Ti2CGa MAX phase (P63/mmc)
functional: PBE
average volume per atom: 13.8 Å³ per atom

GaBNP (P3m1)
functional: CHGNet 0.3.0 (machine-learned potential)
average volume per atom: 12.4 Å³ per atom

AlIrAgCu (P3m1)
functional: optB88-vdW
average volume per atom: 14.8 Å³ per atom

Rb (Im-3m), at 4 GPa
functional: PBEsol
average volume per atom: 50.5 Å³ per atom
experimental value: Rb (Im-3m) at ambient pressure: volume = 88.14 Å³/atom (77 K, diffraction)